We ran SOGGA on In5GaAs2Sb4 (C2) (+4.5% biaxial strain in the (001) plane) (remark: without LO-TO splitting) and found that its maximum zone-center phonon frequency (no LO-TO splitting) is 205 cm⁻¹. We ran PET-OMAD-S (machine-learned potential) on SnPd2La2As (P-6m2) and found that its shear modulus (VRH average) is 19.04 GPa, its Young's modulus (Voigt–Reuss–Hill average) is 52.93 GPa, its elastic stiffness constant C11 is 135.4 GPa, its elastic stiffness constant C12 is 109.3 GPa, its elastic stiffness constant C13 is 63.42 GPa and its elastic stiffness constant C33 is 71.16 GPa. When AlGa3In2P6 (P-4m2) is calculated with LDA (remark: doubtful: it includes the strain energy of another functional's geometry), the formation enthalpy is -0.35 eV atom⁻¹. When SrO4I2 (Ccce) is calculated with HSE06+D3 (remark: without LO-TO splitting), the maximum zone-center phonon frequency (no LO-TO splitting) is 764 cm⁻¹. We ran r2SCAN+D3(BJ)-ATM on TaHf2Se4Te2 (P3m1) (-0.5% uniaxial strain parallel to [1-100]) and found that its density of states within about 0.2 eV of the Fermi energy is 0.347 states/eV per atom, its ΔE vs. the undeformed cell is 0.207 meV per atom and its uniaxial stress (tension positive) is -0.499 GPa. We ran PBEsol on Sc2InAlN4 (R-3m) and found that its formation enthalpy is -1.26 eV atom⁻¹. We ran r2SCAN on Ti3Sr4O10 (I4/mmm) (-1.6% (110) biaxial strain) and found that its lowest optical phonon frequency at Γ (imaginary shown as negative) is 44.99 cm⁻¹, its average ε_∞ is 5.088 and its directionally averaged long-wavelength refractive index is 2.256. Experiment gives unstrained Ti3Sr4O10 (I4/mmm) an electronic permittivity of 4.7 (powder, infrared reflectivity fit). When V3Ta2HfN6 (P-6m2) is calculated with PBEsol (remark: doubtful), the phonon-limited resistivity along the c axis at room temperature is 57.23 μΩ cm. We ran r2SCAN on CuRhIrSi (F-43m) and found that its unit-cell parameter a is 5.860 angstrom, its mass density is 12.77 g cm⁻³ and its average nearest-neighbor distance is 2.537 angstrom. We ran PBEsol+D3 on CaClI (C2/m) (at 0.5 GPa) and found that its theoretical E_g (direct) is 4.048 eV. We ran r2SCAN on TiWAl (Cmcm) and found that its mass density is 9.152 g cm⁻³, its average nearest-neighbor distance is 2.704 angstrom, its unit-cell parameter a is 3.408 angstrom, its lattice parameter b is 13.01 angstrom, its lattice parameter c is 4.234 angstrom and its average nearest-neighbor distance at the 8-coordinate Ti site is 2.754 angstrom. We ran vdW-DF-cx on tetragonal potassium azide and found that its V/N is 16.5 Å3/atom. Experiment gives it a volume of 16.62 Å³/atom (diffraction). We ran WC on Mg4LaZn (P4/mmm) and found that its V/N is 22.8 Å3/atom. When Ti3Cu3SiGe2 (P-62m) is calculated with HSE06, the lowest optical phonon frequency at Γ (imaginary shown as negative) is 133.4 cm⁻¹. When scandium oxyorthosilicate (I4_1/amd) is calculated with PBEsol, the V/N is 12.3 Å3/atom. We ran r2SCAN on Cu2PS4 (I-42m) (+1.2% biaxial strain in the (001) plane) and found that its density of states within about 0.2 eV of the Fermi energy is 0.893 states/eV per atom, its ΔE vs. the undeformed cell is 0.057 meV per atom and its average in-plane stress (σ_xx + σ_yy)/2 (tensile > 0) is 0.136 GPa. We ran r2SCAN on CuAu3In8 (Pm-3m) and found that its V/N is 23.0 Å3/atom. When kesterite-type CZTS (+1% uniaxial strain parallel to [001]) is calculated with GW (G0W0 from r2SCAN), the theoretical band gap E_g is 0.85 eV. We ran HSE06 on SnZr (Cmcm) and found that its density of states within about 0.2 eV of the Fermi energy is 0.379 states/eV per atom. We ran PET-MAD-S 1.6+D3(BJ) (machine-learned potential) on CdMg3O4 (Pmmm) (+1.5% uniaxial strain parallel to [100]) and found that its V/N is 10.3 Å3/atom. When CaAl2Sb2 (R-3m) (on the lattice of CaAl2As2) is calculated with r2SCAN, the average nearest-neighbor distance is 2.589 angstrom and the average nearest-neighbor distance at the 3-coordinate Sb site is 2.558 angstrom. We ran PBEsol on Heusler InNi2Mg and found that its V/N is 14.2 Å3/atom. When Fe2CoGe (P4/mmm) (+1% biaxial strain in the (100) plane, other dimensions held) is calculated with r2SCAN+rVV10, the total magnetic moment per atom is 1.83 μB per atom. As measured, unstrained Fe2CoGe (F-43m) has a saturation moment per atom of 1.25 μB (polycrystal, 5 K, SQUID magnetometry at 5 T). When RbCsH2S2 (Pm) (-0.75% (100) biaxial strain) is calculated with WC, the theoretical E_g (direct) is 3.027 eV.